PdRu3Ge4 (Pm) was studied in GGA-PBE, where its formation energy equals -0.25 eV/atom.
PdPt2Te3 (Cmc21) ((001) plane strained biaxially by -1%) was studied in GGA-PBE (remark: doubtful), where its energy relative to the unstrained cell equals 2.538 meV/atom.
Within r²SCAN, wurtz-stannite CdLi2S4Sn ((010) plane strained biaxially by +3%) is found to have a longest distance from Li to its first shell of neighbours of 2.501 Å and a strain normal to the (010) plane of -2.772 %.
Within GGA-PBEsol, HfN6Ta3Zr2 (Pmm2) ((010) plane strained biaxially by +1%) is found to have a density of states within about 0.4 eV of the Fermi level of 0.363 states/eV per atom.
Within LDA, KS2Y (R-3m) is found to have a volume of 24.1 Å³/atom. In experiments on it, the volume is 25.54 Å³/atom (293 K, diffraction).
An isolated sheet of Br2Mg was studied in PW91, where its ionization energy equals 7.47 eV.
Within GGA-PBE, AuCuFe2P2 (P-4m2) is found to have a density of states within about 0.2 eV of the Fermi level of 0.865 states/eV per atom, a spin polarisation near the Fermi level of -42.43 % and a largest spin moment on one atom of 1.744 μB.
Within GGA-PBEsol, Se3W (P4/ncc) is found to have a calculated smallest direct gap of 0.456 eV.
LiCoF4 (P21/c) (-1% uniaxial strain along [100]) was studied in r²SCAN (remark: not the ground state), where its largest spin moment on one atom equals 3.053 μB, its energy relative to the unstrained cell equals 0.197 meV/atom and its uniaxial stress, positive in tension equals -0.650 GPa. Experiment gives unstrained LiCoF4 (P21/c) an ordered moment of 3.62 μB (for Co, 2 K, neutron powder diffraction).
Within LDA, GaAl3N4 (P3m1) (+1.6% uniaxial strain along [0001]) (remark: without LO-TO splitting) is found to have a highest zone-center phonon frequency of 812 cm-1.
Within r²SCAN, Y2ScInN4 (R-3m) (remark: without LO-TO splitting) is found to have a highest zone-center phonon frequency of 598 cm-1.
CHf2N2Ti (Imm2) was studied in PW91, where its volume equals 11.4 Å³/atom.
ordered Ga0.5In0.5Sb (Cm) was studied in PET-MAD-S 1.6 (machine-learned potential), where its formation energy equals 0.01 eV/atom.
C4GeSi4Sn (P3m1) (at 4 gigapascals) was studied in rev-vdW-DF2, where its calculated band gap equals 0.00 eV.
Within GGA-PBEsol, delta-B2H8Mg ((100) plane strained biaxially by -1%) is found to have a mean electron effective mass of 0.60 m_e.
BaO6SnZr2 (Pmm2) was studied in SevenNet-l3i5 (machine-learned potential), where its volume equals 15.4 Å³/atom.
Within PBE+U, CoF11Hf2K (C2/m) is found to have a largest spin moment on one atom of 2.830 μB.
Within GGA-PBE, NbO4Ru (P21/c) (at 4 gigapascals) is found to have a lattice constant a of 4.963 Å, a lattice constant b of 4.956 Å, a lattice constant c of 4.979 Å, a density of 6.996 g/cm³, a mean distance to the nearest neighbour of 2.025 Å and a mean distance from the Ru site to its 6 nearest neighbours of 2.032 Å.
Within LDA, Al2NP (P3m1) (at 10 gigapascals) is found to have a lattice constant a of 3.346 Å, a lattice constant c of 5.628 Å, a density of 3.010 g/cm³, a mean distance to the nearest neighbour of 1.973 Å, a shortest distance from P to its first shell of neighbours of 2.193 Å and a longest distance from P to its first shell of neighbours of 2.287 Å.
Within PET-OMAD-S (machine-learned potential), AgTeTl (Pnma) ((001) plane strained biaxially by +0.8%) is found to have a volume of 27.0 Å³/atom. As measured, unstrained AgTeTl (Pnma) has a volume of 27.63 Å³/atom (diffraction).
MoN5V4 (R-3m) was studied in GGA-PBE, where its volume equals 9.0 Å³/atom.
VPt2Si3 (Pmc21) (-1.2% biaxial strain in the (001) plane) was studied in r²SCAN, where its volume equals 14.1 Å³/atom.
ordered Cd0.5Zn0.5O (P3m1) (under biaxial strain of +2% in the (0001) plane, other dimensions fixed) was studied in rSCAN, where its calculated band gap equals 0.37 eV.
Within GGA-PBEsol, K2NiF4-type O4RuSr2 is found to have a formation energy of -2.23 eV/atom.
Within r²SCAN, MoNb2Se8W (Imm2) is found to have a density of states within about 0.4 eV of the Fermi level of 0.402 states/eV per atom.
α-NaS (P-62m) was studied in GGA-PBE, where its formation energy equals -0.84 eV/atom. In the lab, it shows a formation enthalpy of -397 kJ/mol for Na2S2 (298 K).
InPbSe2 (P4/mmm) was studied in GGA-PBEsol, where its formation energy equals -0.46 eV/atom.
α-PbF2 (Pnma) (-1% biaxial strain in the (010) plane) was studied in GGA-PBEsol, where its longest distance from Pb to its first shell of neighbours equals 2.616 Å and its strain normal to the (010) plane equals 0.884 %.
BiIn2SbTe6 (R3m) ((001) plane strained biaxially by +2%) was studied in SevenNet-0+D3(BJ) (machine-learned potential), where its volume equals 31.7 Å³/atom.
alpha-Cl9Cs3Sb2 (P321) was studied in SevenNet-0 (machine-learned potential), where its volume equals 36.9 Å³/atom. In the lab, it shows a volume of 33.68 Å³/atom (diffraction).
B2NP (P-4m2) ((001) plane strained biaxially by -0.8%) was studied in GGA-PBEsol, where its energy relative to the unstrained cell equals 1.836 meV/atom and its mean in-plane stress, positive in tension equals -4.118 GPa.
Within GFN1-xTB (tight binding), anatase TiO2 (I41/amd) (+1% uniaxial strain along [110]) is found to have an energy relative to the unstrained cell of 0.591 meV/atom and a uniaxial stress, positive in tension of 1.852 GPa.